First-principles data

With HSE06@PBE, we obtain for monoclinic AsB3O6 (C2) (uniaxial [001] strain of +3%) a computed energy gap of 5.94 eV.

With WC, we obtain for monoclinic ordered Mg0.25Zn0.75O (Cm) a computed direct band gap of 1.298 eV. In experiments on Mg0.25Zn0.75O (alloy, wurtzite, P63mc), the band gap is 3.8 eV (film, 300 K, optical absorption).

With DFT-PBE, we obtain for orthorhombic TaTi2C3 (Immm) (shear strain of +6.75% between the [001] and [100] directions) an electronic DOS in a window of about ±0.2 eV centered on the Fermi energy of 0.277 states/eV per atom, a ΔE vs. the undeformed cell of 34.67 meV per atom and a shear stress of 15.77 GPa.

With DFT (r2SCAN), we obtain for cubic ordered Rb0.5K0.5CaF3 (Fm-3m) (uniaxial [001] strain of +2%) (remark: doubtful) a directionally averaged hole effective mass (harmonic mean) of 3.767 mₑ.

With DFT (LDA), we obtain for cubic ordered SrZr0.5Ti0.5O3 (Fm-3m) a mass density of 5.405 g/cm3, a nearest-neighbor distance averaged over all atoms of 2.119 Å, a unit-cell edge length a of 7.959 Å and an average Sr-site bond length (8 nearest neighbors) of 2.815 Å.

Calculations on orthorhombic ZnGeO2 (Cmc21) with rSCAN yield a computed direct band gap of 2.377 eV.

With vdW-DF-cx, we obtain for cubic tungsten trioxide a computed energy gap of 0.44 eV. In experiments on WO3 (P21/c), the band gap is 2.68 eV (bulk).

Calculations on Sc2O2Se (I-4m2) with HSEsol yield a computed energy gap of 1.81 eV.

Calculations on tetragonal ordered Rb0.5K0.5Br0.5I0.5 (P4/mmm) ((001) plane strained biaxially by +3.6%) with DFT-PBE yield a V/N of 48.1 A^3/atom.

With DFT (LDA), we obtain for cubic cesium bromide (CsBr) (Fm-3m) (with the lattice vectors of CsI) a computed direct band gap of 3.813 eV. In the lab, unstrained CsBr (CsCl type, Pm-3m) shows a band gap of 7.3 eV (mostly low-temperature values).

With AM05, we obtain for tetragonal Ba2CuMoSe6 (I4/m) an electronic DOS in a window of about ±0.2 eV centered on the Fermi energy of 0.468 states/eV per atom, a spin polarization near E_F of 81.01 % and a highest spin moment of any atom of 1.085 μB.

With DFT-PBE, we obtain for trigonal Hg6Se5Te (P3m1) a bulk modulus K of 40 GPa.

Calculations on orthorhombic SrPbZr2O6 (Pmm2) with DFT (LDA) yield a lowest optical phonon frequency at Γ (imaginary shown as negative) of 56.96 cm^-1, a ⟨ε_∞⟩ of 5.273 and a directionally averaged long-wavelength refractive index of 2.296.

With DFT-PBE, we obtain for HfW2MoN4 (P-3m1) (+1.5% biaxial strain in the (10-10) plane) an electronic DOS in a window of about ±0.2 eV centered on the Fermi energy of 0.369 states/eV per atom, a ΔE vs. the undeformed cell of 9.806 meV per atom and an average in-plane normal stress (+ tensile, − compressive) of 9.888 GPa.

Calculations on rhombohedral Ca6MgTl (R-3m) with SevenNet-l3i5 (machine-learned potential) (remark: without LO-TO splitting) yield a highest phonon wavenumber at q = 0 (without LO–TO splitting) of 160 cm^-1.

Calculations on CdZnS2 (R3m) (-2% biaxial strain in the (0001) plane) with optB88-vdW yield a V/N of 22.6 A^3/atom.